Simulation summary

Crystal, Symmetry, Case, Theory, Valence band maximum below the vacuum level [eV], observed
Zn2TeS, I-42d, (102) surface, r2SCAN, 5.77, -
I-Cu2WS4, I-42m, (001) surface, r2SCAN+D4, 5.88, -
CaPb2O3(010) surface, "Pnma, #62", -, r2SCAN+rVV10, 4.90, -
Na2Mn3O7(1-10) surface, "P-1, #2", -, r2SCAN, 3.08, -
MgMo2O4(100) surface, "Fd-3m, #227", -, r2SCAN+U, 4.00, -
BaMg5As4, P-3m1, (10-12) surface, r2SCAN+rVV10, 3.86, -
RaMnS2(130) surface, "Cmcm, #63", NSP calculation, r2SCAN+rVV10, 3.89, -
CdSb2S4, C2/m, (001) surface, r2SCAN, 5.68, -
AsHS2(110) surface, "Pna2_1, #33", -, PBEsol, 5.37, -
Y3GaO6(110) surface, "Cmc2_1, #36", -, r2SCAN, 5.60, -
trihydrogen hexacyanocobaltate(10-10) surface, "P-31m, #162", NSP calculation, r2SCAN+rVV10, 8.30, -
Bi3ScO6(11-20) surface, "R-3, #148", -, r2SCAN+rVV10, 4.69, -
B3 zinc monoxide(110) surface, -, -, r2SCAN, 6.08, ZnO (P63mc): ionisation energy = 8 eV (approximate)
Bi3NbO7(001) surface, "P-1, #2", -, r2SCAN+rVV10, 6.00, -
zinc-blende ZnPo(110) surface, -, -, r2SCAN, 4.89, -
CaCdO2(110) surface, "P4/mmm, #123", -, r2SCAN, 4.20, -
BaCuSeF, P4/nmm, (102) surface, r2SCAN, 3.17, "BaCuSeF (P4/nmm): ionisation energy = 5.17 eV (film, XPS/UPS)"
RaSc(BO3)F2(0001) surface, "P-62c, #190", -, r2SCAN, 4.94, -
silver cobaltite(10-10) surface, "P6_3/mmc, #194", NSP calculation, r2SCAN+U, 5.13, -
AgRhS2(01-12) surface, "R-3m, #166", -, r2SCAN+rVV10, 5.57, -
Lu2MgS4, Pnma, (121) surface, r2SCAN, 6.24, -
Bi6MoO12(14-50) surface, "R-3, #148", -, r2SCAN, 4.78, -
Cd2SeS(11-20) surface, "R3m, #160", -, r2SCAN+rVV10, 6.08, -
NaInTe2(110) surface, "I4/mcm, #140", -, r2SCAN, 4.34, -